Calculated properties

When stibnite antimony trisulfide (+2% axial strain in the [001] direction) is calculated with rVV10, the volume is 26 Å³/atom. In the lab, unstrained Sb2S3 (Pnma) shows a volume of 24.37 Å³/atom (diffraction).

We ran DFT (r2SCAN) on InNb₅ (P4/mmm) and found that its volume is 19 Å³/atom.

When BiCsHY (P3m1) is calculated with r2SCAN+D3(BJ)-ATM, the volume is 38 Å³/atom.

When ordered Sr₀.₅Ca₀.₅TiO₃ (Imm2) is calculated with rigid-ion Morse (force field), the volume is 12 Å³/atom.

We ran optB88-vdW+U on GdPd2In (Fm-3m) and found that its volume is 20 Å³/atom. In experiments on it, the volume is 19.27 Å³/atom (diffraction).

When B₂Ru₂Zn (P4/mbm) is calculated with hybrid DFT (HSE06), the volume is 10 Å³/atom.

When GeS₂ (germanium disulfide) (I4̄2d) (+1.2% axial strain in the [110] direction) is calculated with DFT-PBEsol, the volume is 24 Å³/atom. As measured, unstrained GeS2 (I-42d) has a volume of 22.88 Å³/atom (diffraction).

We ran DFT-PBEsol on InPd₃ (R3̄m) and found that its volume is 16 Å³/atom.